C9H7P3 in P-1 was studied in rVV10, where its hole effective mass m_h* harmonically averaged over directions equals 1.834 m0.

SrV3O8 in P21/m was studied in SevenNet-0 (machine-learned potential), where its atomic volume equals 13.6 Å3/atom.

VPtTe4 in P2/m was studied in PBEsol+DMFT, where its largest local d moment surviving at long times in the paramagnet equals 2.028 μ_B and its largest instantaneous d-shell magnetic moment equals 2.538 μ_B.

ε-Ti2N in P42/mnm was studied in RPA@r2SCAN, where its formation energy from the elements equals -1.31 eV/atom. Experiment gives it a formation enthalpy of -397.4 kJ/mol (handbook value quoted as experimental).

Within DFT (LDA), OsNi6Cu in P4/mmm is found to have a DOS within ~0.2 eV of E_F of 1.266 states/eV per atom.

NiPdSi2O8 in Imm2 was studied in TM (remark: doubtful: the average over energy may be far from the value at the Fermi level itself, and can even change the other way), where its DOS within ~0.4 eV of E_F equals 0.222 states/eV per atom.

Within DFT (r2SCAN), Pt3Ag7 in C2/m ((001) in-plane biaxial strain of +0.75%) is found to have a longest Pt bond length in the first coordination shell of 2.909 Å and a lattice strain Δd/d_0 of the (001) planes of -0.841 %.

cubic perovskite BaZrO3 ((110) in-plane biaxial strain of -1%) was studied in DFT (LDA), where its average electron effective mass equals 0.48 m0.